First-principles data

With HSE06, we obtain for Pd4Ag (space group No. 166) a computed band gap Eg of 0.0 eV.
With PBEsol, we obtain for Al5P2Sb3 (space group No. 5) a cell volume per atom of 25 Å3/atom.
Calculations on 4H-germanium (space group No. 194) (-2.4% axial strain along [11-20] at fixed cross-section) with SG4 yield a min. optical phonon freq. at Γ (imag. as negative) of 45.27 1/cm.
With r2SCAN+SOC, we obtain for BaLaZn2Si2 (space group No. 12) a density of electronic states g(E) within roughly 0.4 eV on either side of the Fermi level of 0.468 states/eV per atom.
With r2SCAN, we obtain for RbBrCl2 (space group R-3m) (on the lattice of CsBrCl2) a computed band gap Eg of 2.7 eV.
With revTPSS, we obtain for cubic antiperovskite Ba3SnO a formation enthalpy of -1.5 eV per atom.
Calculations on In4NAs2P (space group No. 160) with PBEsol yield a min. optical phonon freq. at Γ (imag. as negative) of 32.79 1/cm.
With PBEsol, we obtain for Mn2OSe (space group No. 122) (at the lattice parameters of Zn2OSe) a min. optical phonon freq. at Γ (imag. as negative) of -31.41 1/cm.
With PBEsol, we obtain for La3AlO (space group No. 221) a VRH Poisson's ratio of 0.265, a polycrystalline longitudinal sound velocity of 4.549 km s⁻¹, a polycrystalline shear wave velocity of 2.574 km s⁻¹ and a Debye temperature ΘD from the average sound velocity of 293.1 K.
With HSE06, we obtain for MgZn3O4 (space group No. 156) (ε_[0001] = +1.5%, uniaxial) a computed band gap Eg of 2.9 eV. Measurements on Mg0.25Zn0.75O (alloy, wurtzite, P63mc) find a band gap of 3.8 eV (film, 300 K, optical absorption).
Calculations on YPt2Ag (space group No. 139) with r2SCAN yield a ρλ perpendicular to the c-axis of 17.00 10⁻¹⁶ Ω m² and a bulk resistivity × MFP, c direction of 16.11 10⁻¹⁶ Ω m².
With r2SCAN, we obtain for CsKPH (space group No. 156) a min. optical phonon freq. at Γ (imag. as negative) of 67.45 1/cm.
With PBEsol, we obtain for Sr2AgCuAs2 (space group No. 187) a c44 of 33.96 GPa, a VRH Poisson's ratio of 0.237, a polycrystalline longitudinal sound velocity of 4.290 km s⁻¹, a polycrystalline shear wave velocity of 2.520 km s⁻¹ and a Debye temperature ΘD from the average sound velocity of 292.6 K.
Calculations on Ba2OTe (space group No. 129) (at the lattice parameters of Sr2OTe) with r2SCAN (remark: doubtful: two programs disagree under PBEsol) yield a computed minimum direct band gap of 1.823 eV. In experiments on unstrained Ba2OTe (P4/nmm), the optical gap is 3.0 eV (approximate value).
With PBEsol, we obtain for BaTl2Te4 (space group No. 66) (remark: without LO-TO splitting) a highest optical phonon frequency at Γ of 149 1/cm.
Calculations on MnFeB2 (space group No. 38) with r2SCAN yield a lattice parameter a of 2.928 Å, a lattice parameter b of 2.962 Å, a c-axis length of 7.657 Å, a mass per unit volume of 6.621 g cm⁻³, a mean distance to the closest neighbouring atom of 1.977 Å and a minimum distance from Fe to its nearest neighbors of 2.172 Å.